orthorhombic W3Re [Immm], uniaxially strained by +1.5% along [001] by DFT-PBEsol → atomic volume 16 Å³/atom
trigonal Ge5Sn3 [P3m1], uniaxially strained by -1.2% along [0001] by GFN1-xTB (tight binding) → atomic volume 27 Å³/atom
InAlPAs [R3m] by DFT-r2SCAN → atomic volume 24 Å³/atom
ceria (CeO2) [Fm-3m] by PBE+D3 → atomic volume 13 Å³/atom; vs experiment: volume 13.20 Å³/atom (diffraction)